Calculated properties

formula & symmetry & case & method & result & measured \\
\hline
strontium titanate & P6₃/mmc, #194 & +2% [11̄00] uniaxial strain & PBEsol & cell volume per atom 12.2 Å^3/atom & unstrained SrTiO3 (Pm-3m): volume = 11.91 Å³/atom (diffraction) \\
CdZnS₂ & P3m1, #156 & (101̄0) plane strained biaxially by +1.2% & PBE0@PBE & computed band gap 2.80 eV & - \\